vdW-DF2 run on Mn2O3 in Pbca finished: cell parameter a = 9.656 angstrom, unit cell dimension b = 9.657 angstrom, cell parameter along the c axis = 9.653 angstrom; vs experimental value: a = 9.408, b = 9.449, c = 9.374 Å (2 K, neutron powder diffraction, on the paper's own axes)
AM05 run on Sr4V2O4(Se2O5)(SeO3)4 in Fdd2 finished: cell parameter a = 12.106 angstrom, unit cell dimension b = 25.879 angstrom, cell parameter along the c axis = 13.120 angstrom; vs experimental value: a = 12.158, b = 25.161, c = 12.859 Å (296 K, diffraction, on the paper's own axes)
PBE run on CaCuP2O7 in P21/c finished: cell parameter a = 5.311 angstrom, unit cell dimension b = 8.147 angstrom, cell parameter along the c axis = 13.444 angstrom, lattice angle β = 111.22 °
BEEF-vdW run on TeTl2 in C2/c, No. 15 finished: cell parameter a = 16.572 angstrom, unit cell dimension b = 9.358 angstrom, cell parameter along the c axis = 32.798 angstrom, lattice angle β = 98.74 °